First-principles data

Calculations on Pd (Im-3m) with PBEsol yield a volume of 14.7 Å³ per atom. When Pd (Fm-3m) is measured, the volume is 14.75 Å³/atom (diffraction). Calculations on ordered Nb$_{0.5}$Ta$_{0.5}$ (Cmmm, #65) with MS2 yield a volume of 17.8 Å³ per atom. Calculations on VNi$_5$ (Cmmm, #65) (-3% [001] uniaxial strain) with MEAM (force field) (remark: doubtful: it relaxed to a cell whose proportions differ from the given one's by over 8%) yield a volume of 11.4 Å³ per atom. With PBEsol, we obtain for LaHfNO$_2$ (Pmma, #51) (pressurized to 2.5 GPa) a volume of 13.6 Å³ per atom. With r2SCAN, we obtain for CoNi3Si4 (Pmc21) (-1.5% biaxial strain in the (001) plane) a volume of 11.6 Å³ per atom. Calculations on S (P-1) (at 1.5 GPa) with r2SCAN+D3(BJ) yield a volume of 23.7 Å³ per atom. Experimentally, S (Fddd) at ambient pressure has a volume of 25.32 Å³/atom (diffraction). With PBEsol, we obtain for lithium hydrogen selenide (Cc, #9) a volume of 17.5 Å³ per atom. With MACE-MPA-0 (machine-learned potential), we obtain for Ag$_3$SbO$_4$ (P-43n, #218) a volume of 16.0 Å³ per atom. Calculations on SrNi$_4$O$_8$ (R-3m, #166) with PBEsol yield a volume of 12.5 Å³ per atom. Calculations on brookite titanium dioxide with PBEsol yield a volume of 10.7 Å³ per atom. Experimentally, it has a volume of 10.72 Å³/atom (diffraction). With PBEsol, we obtain for wurtzite cadmium oxide (+1% [11-20] uniaxial strain) a volume of 16.2 Å³ per atom. Measurements on unstrained CdO (Fm-3m) find a volume of 12.95 Å³/atom (diffraction). Calculations on Nb$_2$NiBi (P2$_1$/m, #11) (+0.5% (010) biaxial strain) with HSEsol+SOC yield a volume of 17.6 Å³ per atom. Calculations on TiNiCu$_2$ (P4/nmm, #129) with PBEsol yield a volume of 12.2 Å³ per atom. With r2SCAN, we obtain for BaAl$_2$ZrO$_6$ (P4/mmm, #123) (pressurized to 20 GPa) a volume of 9.7 Å³ per atom. Calculations on C4H5BrN2O (P-1) with HSE06+D3(BJ) yield a volume of 11.2 Å³ per atom. In the lab, C4H5BrN2O (P-1) shows a volume of 11.53 Å³/atom (293 K, diffraction). With r2SCAN+D3(BJ), we obtain for 6R-tantalum diselenide a volume of 21.9 Å³ per atom. Experimentally, TaSe2 (P63/mmc) has a volume of 21.67 Å³/atom (diffraction). With LC-ωPBE, we obtain for ordered In$_{0.25}$Al$_{0.75}$Sb$_{0.25}$As$_{0.75}$ (P1, #1) a volume of 24.7 Å³ per atom. Calculations on Cr$_3$Au$_5$ (Cmmm, #65) with r2SCAN (remark: not the ground state) yield a volume of 17.1 Å³ per atom. Calculations on vanadium(III) bromide (C2/m, #12) (ferromagnetic (100) planes stacked antiferromagnetically) with HSE06+D3(BJ) yield a volume of 26.5 Å³ per atom. With PBEsol, we obtain for Fe$_3$As (P6$_3$/mmc, #194) (parallel spins) a volume of 11.5 Å³ per atom. With PBEsol, we obtain for α′-Ag3In (Pm-3m) (+2.4% uniaxial strain along [111]) a volume of 17.9 Å³ per atom. Measurements on unstrained Ag3In (Pm-3m) find a volume of 17.79 Å³/atom (diffraction). With MACE-MPA-0 (machine-learned potential), we obtain for SnSi3O8 (Immm) (-1.5% uniaxial strain along [100]) a volume of 9.2 Å³ per atom. With r2SCAN, we obtain for Ag$_6$Si (P4/mmm, #123) a volume of 17.7 Å³ per atom. With r2SCAN+D3(BJ), we obtain for Au3Cd2AsO6 (C2/m) a volume of 13.9 Å³ per atom. With HSE06, we obtain for C38-type manganese aluminum germanide (-0.5% [100] uniaxial strain) (remark: doubtful) a volume of 16.5 Å³ per atom. As measured, unstrained MnAlGe (P4/nmm) has a volume of 15.15 Å³/atom (diffraction). With PBEsol, we obtain for Cu$_5$Pt$_3$ (P4/mmm, #123) a volume of 12.8 Å³ per atom. With PBEsol, we obtain for K2NiF4-type rubidium tetrafluorozincate a volume of 16.6 Å³ per atom. Calculations on GeBi$_2$Sb$_2$S$_7$ (P3m1, #156) with rev-vdW-DF2 yield a volume of 24.3 Å³ per atom. Calculations on 8H-silicon carbide (P6$_3$mc, #186) (-1.6% (11-20) biaxial strain) with LDA yield a volume of 10.0 Å³ per atom. As measured, unstrained SiC (8-layer polytype, P63mc) has a volume of 10.34 Å³/atom (diffraction). Calculations on Pt$_2$Pd$_3$Si$_4$ (P3m1, #156) (pressurized to 2.5 GPa) with PBEsol yield a volume of 15.6 Å³ per atom. Calculations on Sr$_3$In$_2$Cu$_2$O$_5$Se$_2$ (I4/mmm, #139) with SevenNet-l3i5 (machine-learned potential) yield a volume of 17.3 Å³ per atom. Calculations on Sc$_2$FeAlC (P4/mmm, #123) (pressurized to 6 GPa) with r2SCAN+rVV10 yield a volume of 14.3 Å³ per atom.